First-principles data

DFT (r2SCAN) gives cadmium carbodiimide (space group R-3m, #166) a density of 4.754 g/cm^3, an average nearest-neighbor distance ⟨d<sub>NN</sub>⟩ of 1.517 Å, an a-axis lattice constant of 3.556 Å, a c-axis length of 14.58 Å and a mean separation ⟨d⟩ between cadmium and its 6 closest neighbors of 2.378 Å. Experimentally, CdCN2 (R-3m) has a = 3.532, c = 14.555 Å (diffraction). DFT (r2SCAN) gives GaCuHf<sub>4</sub> (space group I422, #97) a density of 12.39 g/cm^3, an average nearest-neighbor distance ⟨d<sub>NN</sub>⟩ of 2.724 Å, an a-axis lattice constant of 6.789 Å, a c-axis length of 4.928 Å and a mean bond length between the Hf site and its 15 nearest neighbours of 3.199 Å. DFT (r2SCAN) predicts that Zn<sub>2</sub>CdMg<sub>3</sub>S<sub>6</sub> (space group P3m1, #156) has a density of 3.188 g/cm^3, an average nearest-neighbor distance ⟨d<sub>NN</sub>⟩ of 2.400 Å, an a-axis lattice constant of 3.965 Å, a c-axis length of 19.45 Å and a mean bond length between the S site and its 4 nearest neighbours of 2.430 Å. DFT-PBEsol predicts that Al<sub>5</sub>N<sub>2</sub>PSbAs (space group Cm, #8) has a density of 3.951 g/cm^3, an average nearest-neighbor distance ⟨d<sub>NN</sub>⟩ of 2.122 Å, an a-axis lattice constant of 20.68 Å, a length of lattice vector b of 3.341 Å, a c-axis length of 4.880 Å and a conventional unit cell angle β of 103.2 degrees. DFT (r2SCAN) gives ZnPbNa<sub>2</sub>F<sub>6</sub> (space group Fm-3m, #225) a density of 4.316 g/cm^3, an average nearest-neighbor distance ⟨d<sub>NN</sub>⟩ of 2.257 Å, an a-axis lattice constant of 8.732 Å and a mean bond length between the Na site and its 12 nearest neighbours of 3.092 Å. DFT (r2SCAN) gives SnPb (space group Pmma, #51) a density of 7.004 g/cm^3, an average nearest-neighbor distance ⟨d<sub>NN</sub>⟩ of 2.901 Å, an a-axis lattice constant of 4.754 Å, a length of lattice vector b of 4.782 Å, a c-axis length of 6.798 Å and a mean bond length between the Pb site and its 4 nearest neighbours of 2.955 Å. DFT (r2SCAN) predicts that VTiZr<sub>4</sub>N<sub>6</sub> (space group P3m1, #156) has a density of 6.851 g/cm^3, an average nearest-neighbor distance ⟨d<sub>NN</sub>⟩ of 2.215 Å, an a-axis lattice constant of 3.161 Å, a c-axis length of 15.34 Å and a mean bond length between the V site and its 6 nearest neighbours of 2.149 Å. DFT (r2SCAN) gives InGa<sub>3</sub>PBi<sub>3</sub> (space group P3m1, #156) a density of 6.693 g/cm^3, an average nearest-neighbor distance ⟨d<sub>NN</sub>⟩ of 2.661 Å, an a-axis lattice constant of 4.389 Å, a c-axis length of 14.61 Å and a mean bond length between the Bi site and its 4 nearest neighbours of 2.753 Å. hybrid DFT (HSE06) gives SnCaO<sub>2</sub> (space group Pmmn, #59) a density of 4.104 g/cm^3, an average nearest-neighbor distance ⟨d<sub>NN</sub>⟩ of 2.065 Å, an a-axis lattice constant of 3.492 Å, a length of lattice vector b of 5.834 Å, a c-axis length of 7.577 Å and a mean bond length between the Ca site and its 6 nearest neighbours of 2.390 Å. DFT (r2SCAN) gives dibarium stannate (space group Fddd, #70) a density of 5.374 g/cm^3, an average nearest-neighbor distance ⟨d<sub>NN</sub>⟩ of 2.161 Å, an a-axis lattice constant of 7.127 Å, a length of lattice vector b of 11.36 Å, a c-axis length of 13.96 Å and a mean bond length between the Sn site and its 4 nearest neighbours of 1.967 Å. As measured, Ba2SnO4 (I4/mmm) has a density of 6.4 g/cm³ (nanostructure, experimental, nanocrystalline powder, hydrostatic in toluene). r2SCAN+D3(BJ) predicts that SnPtS2Se2 (space group P3m1) has a density of 6.659 g/cm^3, an average nearest-neighbor distance ⟨d<sub>NN</sub>⟩ of 2.530 Å, an a-axis lattice constant of 3.683 Å, a c-axis length of 11.38 Å and a mean bond length between the Sn site and its 6 nearest neighbours of 2.625 Å. DFT-PBEsol gives ZnAu<sub>4</sub>Hf (space group Cmmm, #65) a density of 16.73 g/cm^3, an average nearest-neighbor distance ⟨d<sub>NN</sub>⟩ of 2.808 Å, an a-axis lattice constant of 4.851 Å, a length of lattice vector b of 8.680 Å, a c-axis length of 4.864 Å and a mean bond length between the Zn site and its 10 nearest neighbours of 2.834 Å. DFT (r2SCAN) predicts that Al3InPAsSb2 (space group Cm) has a density of 4.244 g/cm^3, an average nearest-neighbor distance ⟨d<sub>NN</sub>⟩ of 2.514 Å, an a-axis lattice constant of 14.11 Å, a length of lattice vector b of 4.209 Å, a c-axis length of 7.293 Å and a conventional unit cell angle β of 99.91 degrees. DFT (r2SCAN) predicts that Ni<sub>6</sub>MoHf (space group P-6m2, #187) has a density of 10.80 g/cm^3, an average nearest-neighbor distance ⟨d<sub>NN</sub>⟩ of 2.501 Å, an a-axis lattice constant of 5.109 Å, a c-axis length of 4.263 Å and a mean bond length between the Mo site and its 12 nearest neighbours of 2.575 Å. DFT (r2SCAN) gives HgAg<sub>2</sub>GeS<sub>2</sub>Se<sub>2</sub> (space group Fmm2, #42) a density of 5.943 g/cm^3, an average nearest-neighbor distance ⟨d<sub>NN</sub>⟩ of 2.397 Å, an a-axis lattice constant of 8.065 Å, a length of lattice vector b of 8.296 Å, a c-axis length of 11.88 Å and a mean bond length between the Ge site and its 4 nearest neighbours of 2.312 Å. hybrid DFT (HSE06) gives Sr2TiZrO6 (space group C2/m) a density of 5.320 g/cm^3, an average nearest-neighbor distance ⟨d<sub>NN</sub>⟩ of 2.087 Å, an a-axis lattice constant of 9.776 Å, a length of lattice vector b of 5.657 Å, a c-axis length of 5.680 Å and a conventional unit cell angle β of 125.4 degrees. DFT (r2SCAN) gives Ti2W2GeSi (space group P4mm) a density of 9.847 g/cm^3, an average nearest-neighbor distance ⟨d<sub>NN</sub>⟩ of 2.582 Å, an a-axis lattice constant of 3.691 Å, a c-axis length of 6.984 Å and a mean bond length between the W site and its 8 nearest neighbours of 2.647 Å. DFT (r2SCAN) predicts that Ni<sub>2</sub>AgTa (space group I4/mmm, #139) has a density of 12.36 g/cm^3, an average nearest-neighbor distance ⟨d<sub>NN</sub>⟩ of 2.624 Å, an a-axis lattice constant of 4.024 Å, a c-axis length of 6.739 Å and a mean bond length between the Ag site and its 12 nearest neighbours of 2.698 Å. DFT (r2SCAN) gives NiAu<sub>5</sub> (space group P4/mmm, #123) a density of 17.69 g/cm^3, an average nearest-neighbor distance ⟨d<sub>NN</sub>⟩ of 2.772 Å, an a-axis lattice constant of 2.914 Å, a c-axis length of 11.53 Å and a mean bond length between the Ni site and its 12 nearest neighbours of 2.725 Å. hybrid DFT (HSE06) gives CdZnSr<sub>4</sub>P<sub>2</sub>As<sub>2</sub> (space group Pm, #6) a density of 4.220 g/cm^3, an average nearest-neighbor distance ⟨d<sub>NN</sub>⟩ of 2.658 Å, an a-axis lattice constant of 7.724 Å, a length of lattice vector b of 4.265 Å, a c-axis length of 9.216 Å and a conventional unit cell angle β of 106.5 degrees. DFT (r2SCAN) gives Ir3Ge (space group I4/mcm) a density of 18.89 g/cm^3, an average nearest-neighbor distance ⟨d<sub>NN</sub>⟩ of 2.519 Å, an a-axis lattice constant of 5.282 Å, a c-axis length of 8.184 Å and an average first-shell bond length around the Ir site of 2.769 Å. DFT (r2SCAN) predicts that BiTl<sub>4</sub> (space group P-3m1, #164) has a density of 11.10 g/cm^3, an average nearest-neighbor distance ⟨d<sub>NN</sub>⟩ of 3.440 Å, an a-axis lattice constant of 3.584 Å, a c-axis length of 13.80 Å and a mean bond length between the Tl site and its 12 nearest neighbours of 3.518 Å. DFT (r2SCAN) gives Cu<sub>3</sub>Pd (space group P6<sub>3</sub>/mmc, #194) a density of 9.963 g/cm^3, an average nearest-neighbor distance ⟨d<sub>NN</sub>⟩ of 2.559 Å, an a-axis lattice constant of 5.203 Å, a c-axis length of 4.223 Å and a minimum nearest-neighbour distance for Pd of 2.602 Å. DFT (r2SCAN) predicts that Si<sub>3</sub>As<sub>4</sub> (space group Fd-3m, #227) has a density of 4.596 g/cm^3, an average nearest-neighbor distance ⟨d<sub>NN</sub>⟩ of 2.434 Å, an a-axis lattice constant of 10.35 Å and a mean bond length between the As site and its 4 nearest neighbours of 2.474 Å. DFT (r2SCAN) predicts that CdZn<sub>3</sub>Ba<sub>2</sub>O<sub>6</sub> (space group C2, #5) has a density of 6.705 g/cm^3, an average nearest-neighbor distance ⟨d<sub>NN</sub>⟩ of 2.143 Å, an a-axis lattice constant of 5.633 Å, a length of lattice vector b of 10.80 Å, a c-axis length of 5.656 Å and a conventional unit cell angle β of 102.1 degrees. DFT (r2SCAN) gives MgCo (space group Pm-3m, #221) a density of 4.904 g/cm^3, an average nearest-neighbor distance ⟨d<sub>NN</sub>⟩ of 2.635 Å, an a-axis lattice constant of 3.043 Å and a mean bond length between the Mg site and its 8 nearest neighbours of 2.635 Å. DFT (r2SCAN) gives Sr2Nb2O7 (space group C2/m) a density of 4.003 g/cm^3, an average nearest-neighbor distance ⟨d<sub>NN</sub>⟩ of 1.963 Å, an a-axis lattice constant of 6.990 Å, a length of lattice vector b of 10.26 Å, a c-axis length of 5.599 Å and a conventional unit cell angle β of 102.1 degrees. When Sr2Nb2O7 (Cmc21) is measured, the density is 5.1 g/cm³ (X-ray density). DFT (r2SCAN) gives ordered In₀.₆Ga₀.₂Al₀.₂Sb (space group Imm2) a density of 5.335 g/cm^3, an average nearest-neighbor distance ⟨d<sub>NN</sub>⟩ of 2.744 Å, an a-axis lattice constant of 4.520 Å, a length of lattice vector b of 4.520 Å, a c-axis length of 31.99 Å and a mean bond length between the Sb site and its 4 nearest neighbours of 2.770 Å. DFT (r2SCAN) gives AlTa<sub>2</sub> (space group P6<sub>3</sub>/mmc, #194) a density of 12.67 g/cm^3, an average nearest-neighbor distance ⟨d<sub>NN</sub>⟩ of 2.697 Å, an a-axis lattice constant of 4.639 Å, a c-axis length of 5.469 Å and an average first-shell bond length around the Ta site of 2.924 Å. In experiments on AlTa2 (P42/mnm), the density is 12.774 g/cm³ (X-ray). DFT (r2SCAN) predicts that Ga<sub>2</sub>Au<sub>2</sub>La (space group I4/mmm, #139) has a density of 10.69 g/cm^3, an average nearest-neighbor distance ⟨d<sub>NN</sub>⟩ of 2.719 Å, an a-axis lattice constant of 4.530 Å, a c-axis length of 10.18 Å and a mean bond length between the Au site and its 4 nearest neighbours of 2.614 Å. DFT (r2SCAN) gives ZnZr<sub>2</sub>La (space group P4/mmm, #123) a density of 6.913 g/cm^3, an average nearest-neighbor distance ⟨d<sub>NN</sub>⟩ of 2.997 Å, an a-axis lattice constant of 3.338 Å, a c-axis length of 8.335 Å and a mean bond length between the Zr site and its 13 nearest neighbours of 3.230 Å. DFT (r2SCAN) predicts that ZrMo2N3 (space group R32) has a density of 8.491 g/cm^3, an average nearest-neighbor distance ⟨d<sub>NN</sub>⟩ of 2.170 Å, an a-axis lattice constant of 5.125 Å, a c-axis length of 16.77 Å and a mean bond length between the Mo site and its 6 nearest neighbours of 2.178 Å.